Calculated properties

Formula & Space group & System & Theory & Remark & Result & expt. \\
\hline
Sc$_6$Ru$_4$FeCo & P4/mmm & - & PBEsol+SOC & - & net magnetization 0.11 μB/atom & - \\
ordered InP$_{0.2}$Sb$_{0.8}$ & I$\bar{4}$ & at 3 GPa & HSE06 & - & cell volume per atom 31.1 Å3/atom & - \\
TbSF & P4/nmm & - & PBEsol & - & net magnetization 2.00 μB/atom & - \\
FeB-type hafnium monosilicide & - & - & MS-PBEl & - & formation enthalpy -0.77 eV atom⁻¹ & formation enthalpy = -142 kJ/mol (298 K) \\
post-perovskite magnesium metagermanate & - & +1% biaxial strain in the (100) plane & HSE06 & - & calculated minimum direct band gap 4.589 eV; median photon energy of the optical transitions 12.65 eV & unstrained MgGeO3 (Pbca): optical gap = 5.68 eV (polycrystal, 295 K, diffuse reflectance) \\
Sn$_4$Hg$_2$S$_3$Te$_3$ & Pm & at 2 GPa & r2SCAN & - & cell volume per atom 28.5 Å3/atom & - \\
Cd3BN3 & P4/mmm & - & r2SCAN & - & N(E) within ~0.2 eV of E$_F$ 0.079 states/eV per atom; isotropic shear modulus μ (Hill approximation) 34.76 GPa; polycrystalline Young's modulus (Hill) 94.97 GPa; stiffness matrix element C11 208.9 GPa; stiffness matrix element C12 88.99 GPa; stiffness matrix element C13 72.05 GPa & - \\
Mn$_2$Co$_2$PtNi$_3$ & C2/m & - & PBEsol & not the ground state & cell volume per atom 11.4 Å3/atom & - \\
Ge$_2$Sb$_2$Se$_5$ & Cm & +0.5% uniaxial strain along [100] & PBEsol & - & calculated band gap 0.00 eV & - \\
CaIn$_2$Sb & P4/mmm & on the lattice of CaIn2Bi & HLE17 & doubtful & mean Fermi velocity ⟨v$_F$⟩ 6.962 10⁵ m/s & - \\
Ca$_4$Ga$_3$Ge & Pmm2 & - & SevenNet-0 (machine-learned potential) & - & B$_0$ 37 GPa & - \\
W$_6$PtNi & P4/mmm & - & MACE-MPA-0 (machine-learned potential) & - & cell volume per atom 15.1 Å3/atom & - \\